Computed values

Compound	Space group	System	expt.	Functional	Calculated electronic band gap [eV]
cesium indium yttrium bromide Cs2InYBr6	Fm-3m, no. 225	-	-	HSE03	3.27
calcium fluoride CaF2	P42/mnm, no. 136	-	CaF2 (Fm-3m): band gap = 12.0 eV	DFT-LDA	6.49
ScIn3Ga2N6	Cm	-	-	HSEsol	1.86
Cd2Sb2O7	C2/m	-	-	hybrid DFT (HSE06)	2.42
GeZnO2	P3m1, no. 156	-	-	revPBE	0.80
indium gallium aluminum arsenide InGa3Al2As6	P3m1, no. 156	+0.5% biaxial strain in the (11-20) plane	-	vdW-DF-C09	0.27
Al2PSb	R3m	-	-	hybrid DFT (HSE06)	1.05
CrB-type WB	-	-	band gap = 0 eV (β, orthorhombic Bf CrB-type, metallic, no gap)	DFT (PBEsol)	0.00
tantalum chromium molybdenum nitride TaCrMo4N6	P3m1, no. 156	-	-	DFT (PBE)	0.00
iron nickel boride FeNiB	Fmmm, no. 69	+3% uniaxial strain along [001]	-	LDA (VWN)	0.00
cesium gold copper iodide CsAuCuI3	Ama2, no. 40	-	-	HSE06+D3(BJ)	2.21
Y4AsO4Cl	P2/m, no. 10	-	-	DFT-LDA	0.73